DFT results

With hybrid DFT (HSE06), we obtain for Hg3SeS3 (space group P1, No. 1) a theoretical lowest direct bandgap of 1.84 eV.

Calculations on Mn2Sn3 (space group C2/m, No. 12) with DFT (r2SCAN) yield a compression modulus of 54 GPa.

With DFT (r2SCAN), we obtain for RbAgHgF6 (space group F-43m) a volumetric mass density of 5.28 g/cm3, an energy relative to the most stable decomposition products of 81 meV/atom, a crystal binding energy relative to isolated atoms of 2.78 eV per atom and a density of states at the Fermi energy of 0.25 per eV per atom.

With r2SCAN+rVV10, we obtain for K2PtCl6-type rubidium hexachlorotitanate a volumetric mass density of 3.01 g/cm3, an energy relative to the most stable decomposition products of -123 meV/atom and a crystal binding energy relative to isolated atoms of 3.80 eV per atom. Experimentally, Rb2TiCl6 (Fm-3m) has a density of 2.92 g/cm³ (298 K).

With HSEsol, we obtain for SrAg2Se2 (space group I4/mmm, No. 139) a theoretical lowest direct bandgap of 1.38 eV, a volumetric mass density of 6.73 g/cm3 and an energy relative to the most stable decomposition products of 78 meV/atom.

Calculations on BaAu3 (space group P6_3/mmc, No. 194) with DFT (PBE) yield a magnetization M of 0.00 μB per atom.

Calculations on BiGeF5 (space group P2_1, No. 4) with DFT (PBE) yield a volume of 19.5 Å^3/atom.

Calculations on Sm2SiO4Te (space group P4/nbm, No. 125) with DFT (PBE) yield a volumetric mass density of 6.67 g/cm3 and an energy relative to the most stable decomposition products of 143 meV/atom. When Sm2SiO4Te (orthorhombic) is measured, the density is 6.986 g/cm³ (single crystal, calculated from X-ray cell).

Calculations on Nb6O12I7 (space group C2/m, No. 12) with r2SCAN+rVV10 yield a compression modulus of 22 GPa.

With harmonic phonons (r2SCAN+U, with PBE+U's Born charges), we obtain for MnB2O4 (space group I-4, No. 82) a minimum Γ-point optical phonon frequency using r2SCAN with a Hubbard U correction (imaginary modes negative) of 176 cm⁻¹, a r2SCAN+U maximum zone-center phonon frequency without the nonanalytic correction of 984 cm⁻¹, a min ωph(q) over cell-doubling q (r2SCAN+U, < 0 if imaginary) of 68 cm⁻¹, a lowest phonon frequency ω_min in r2SCAN+U (negative if imaginary, otherwise set to 0) of 0 cm⁻¹, a highest r2SCAN+U phonon frequency of 1157 cm⁻¹ and a mean phonon wavenumber at the r²SCAN+U level of 591 cm⁻¹.

With DFT (PBE), we obtain for TaBi (space group P-3m1, No. 164) a volumetric mass density of 11.09 g/cm3, an energy relative to the most stable decomposition products of 164 meV/atom, a crystal binding energy relative to isolated atoms of 5.17 eV per atom and a density of states at the Fermi energy of 0.61 per eV per atom.

Calculations on SrBe(OH)4 (space group Cc, No. 9) with r2SCAN+rVV10 yield a volumetric mass density of 3.18 g/cm3, an energy relative to the most stable decomposition products of 35 meV/atom and a crystal binding energy relative to isolated atoms of 4.57 eV per atom.

Calculations on Na2La2Fe2Cl3 (space group P-3m1, No. 164) with DFT (r2SCAN) yield a volume of 23.5 Å^3/atom.

With r2SCAN+U, we obtain for Rb2NaNiF6 (space group Fm-3m, No. 225) a volumetric mass density of 4.15 g/cm3.

Calculations on TlBa2PaO6 (space group R-3, No. 148) with DFT (r2SCAN) yield a ΔE for O2 release of 3.01 eV per molecule and a mass of O2 liberated in step 1 per unit mass of starting material of 2.0 %.

Calculations on cubic perovskite LiSrF3 with DFT (r2SCAN) yield a compression modulus of 87 GPa.

With r2SCAN+U, we obtain for V8O9 (space group P-1, No. 2) a volumetric mass density of 5.29 g/cm3, an energy relative to the most stable decomposition products of 8 meV/atom and a density of states at the Fermi energy of 0.38 per eV per atom.

With DFT (r2SCAN), we obtain for NaCaScF6 (space group P-3) a shear modulus of 48.4 GPa and a Young's modulus of elasticity of 125 GPa.

With DFT (r2SCAN), we obtain for ScZrTi2N5 (space group Cm, No. 8) a formation energy per atom of -1.77 eV per atom.

With DFT (PBE), we obtain for CoNi (space group P6_3/mmc, No. 194) a magnetization M of 1.17 μB per atom. Measurements on Co0.5Ni0.5 (alloy, fcc, Fm-3m) find a saturation moment per atom of 1.173 μB (298 K).

With DFT (PBEsol), we obtain for SmHg2Ga2 (space group I4/mmm, No. 139) a volumetric mass density of 10.95 g/cm3 and a density of states at the Fermi energy of 0.24 per eV per atom.

Calculations on CaCdO2 (space group R-3m, No. 166) with r2SCANh yield a theoretical lowest direct bandgap of 3.84 eV, a volumetric mass density of 5.79 g/cm3 and an energy relative to the most stable decomposition products of 1 meV/atom. Measurements on Cd0.5Ca0.5O (alloy, Fm-3m) find an optical gap of 2.83 eV.

With r2SCAN+U, we obtain for Ba3Co2FeO8 (space group P2_1/m, No. 11) a formation energy per atom of -2.09 eV per atom.

Calculations on Sr3SnN (space group Pm-3m, No. 221) with DFT (PBE) yield a magnetization M of 0.00 μB per atom.